First-principles data

- MgZn7SSe7 (space group P3m1): r²SCAN+rVV10 effective mass of electrons 0.15 m_0
- Ba5Sb2P2 (space group Cc): MS-PBEl formation energy from the elements -1.1 eV per atom
- Mn1 O2 (space group Pnnm, #58): r2SCAN largest single-site spin moment (m_max) 2.523 μB; vs experiment: Mn1 O2 (P42/mnm): ordered moment 2.34 μB (for Mn)
- C15b Laves phase CaMgNi4: PBEsol+DMFT max. long-lived d moment (PM state) 0.146 μB, largest instantaneous d-shell moment m_inst 0.965 μB, ratio of the quasiparticle effective mass to the band mass 1.658
- Al1 O4 W1 (space group P2_1/c, #14): vdW-DF3-opt2 DOS within ~0.4 eV of E_F 0.475 states/eV per atom
- Ga1 In1 O4 Zn1 (space group R3m, #160), uniaxial strain ∥ [11-20]: -4.5%, transverse dimensions constant: PBEsol (remark: without LO-TO splitting) highest phonon wavenumber at q = 0 (without LO–TO splitting) 660 cm-1
- H1 I2 Rb1 (space group I4/mcm, #140): SevenNet-0 (machine-learned potential) Hill-averaged shear modulus G_H 3.94 GPa, Young's modulus E in the Hill approximation 9.81 GPa, c11 13.53 GPa, c12 6.17 GPa, c13 1.81 GPa, c33 11.81 GPa
- Li3 O4 Rb5 (space group P-43m, #215): LDA (remark: doubtful) hole eff. mass (directional harmonic avg.) 4.088 m_0
- As1 Ga1 Mg1 O1 (space group Pca2_1, #29): MACE-MPA-0 (machine-learned potential) B_0 69 GPa
- Ge2 La1 Pd2 Zr1 (space group P-3m1, #164): SevenNet-0 (machine-learned potential) B_0 99 GPa
- Ga1 In1 O6 Sc2 (space group P-3m1, #164), uniaxial strain ∥ [0001]: -3%, transverse dimensions constant: r2SCAN total energy per atom referenced to zero strain 10.29 meV per atom, uniaxial stress (tension positive) -8.738 GPa
- La1 Mo1 N3 (space group Pmc2_1, #26): r2SCAN lowest optical phonon frequency at Γ (imaginary shown as negative) 56.25 cm-1
- Ba1 Cu1 Lu1 Se3 (space group Cmcm, #63): r²SCAN+D3(BJ) effective mass of electrons 0.53 m_0
- Se1 Sn1 Te7 Zr3 (space group Pm, #6): rVV10 formation energy from the elements -0.7 eV per atom
- Ag1 Bi1 Br6 Li2 (space group R3, #146), biaxially strained by +2% in the (0001) plane: HSE12s theoretical E_g^dir 4.035 eV
- Cd4 Mg1 S2 Te3 (space group R3m, #160): TASK effective mass of electrons 0.20 m_0
- CaBe2PAs (space group I4mm): TM cell volume per atom 16 Å^3/atom
- YNbSi (space group P4/nmm): PBEsol (remark: without LO-TO splitting) highest phonon wavenumber at q = 0 (without LO–TO splitting) 319 cm-1
- HfO2 (space group Pca21), -2% biaxial strain in the (100) plane: PBEsol total energy per atom referenced to zero strain 11.59 meV per atom, average in-plane stress (σ_xx + σ_yy)/2 (tensile > 0) -8.354 GPa
- Hf6PtAl2 (space group P-62m), at 6 GPa: r2SCAN (remark: without LO-TO splitting) highest phonon wavenumber at q = 0 (without LO–TO splitting) 340 cm-1
- Cd1 Se4 Sn4 Te1 (space group Imm2, #44), at the lattice parameters of CdZn4Se4Te: PBEsol (remark: without LO-TO splitting) highest phonon wavenumber at q = 0 (without LO–TO splitting) 309 cm-1
- K2 Rb2 S1 Se1 (space group Pmn2_1, #31), biaxially strained by -0.5% in the (010) plane: PBEsol (remark: without LO-TO splitting) highest phonon wavenumber at q = 0 (without LO–TO splitting) 187 cm-1
- Al2 O5 Sr1 Zn1 (space group C2, #5): DD-PBE0 theoretical energy band gap 5.6 eV
- C1 Nb2 Se2 (space group R-3m, #166): rVV10 formation energy from the elements -0.8 eV per atom